YAlO3 in Imma, Ca substituting for Y, 1 in 8 by PBEsol → calculated width of the largest electronic gap close to E_F 4.489 eV, calculated HOMO-LUMO gap 0.000 eV
rhombohedral TaTe₂ in R3̄m, isolated sheet, 1 layer by PBE+D3(BJ) → work function Φ 4.42 eV
cubic AuLi₃ in Fm3̄m, neutral v_Li center (next to 4 Au and 4 Li), 32-atom cell, Au-rich by MACE-MPA-0 (machine-learned potential) → defect formation energy -0.08 eV
cubic TlZr₃ in Pm3̄n, Ga_Tl center, 1 in 8 by PBE (remark: doubtful: it includes the strain energy of another functional's geometry) → substitutional energy -0.72 eV
zinc-blende GaP in F4̄3m by PBEsol → average volume per atom 20.6 Å³ per atom [measured: volume 20.24 Å³/atom (diffraction)]
monoclinic Sn₃S₄Se₂ in C2/m, isolated sheet, 1 layer by PBE+D3(BJ) → energy of cleavage 0.32 J/m²
Si3C2Ge in I-4m2, (100) surface, 6.5 Å film by PBEsol → surface energy γ 1.37 J/m²
monoclinic InBiSe₃ in P2₁/m by PBE+D3(BJ) → average volume per atom 26.6 Å³ per atom
VNbC2 in R-3m by PET-OMat-S (machine-learned potential) → average volume per atom 10.3 Å³ per atom
Ca2NF in R-3m, neutral N vacancy, 28-atom cell by HSE06@PBE → calculated HOMO-LUMO gap 1.130 eV, total magnetic moment per cell 1 μB, maximum atom-resolved spin moment 0.018 μB
(001) MoSi2-type AlAu₂ surface in I4/mmm, 17.4 Å film by LDA → electronic DOS in a window of about ±0.2 eV centered on the Fermi energy 0.268 states/eV per atom
monoclinic Al₅InN₆ in Cm by PET-MAD-S 1.6 (machine-learned potential) → heat of formation -1.35 eV/atom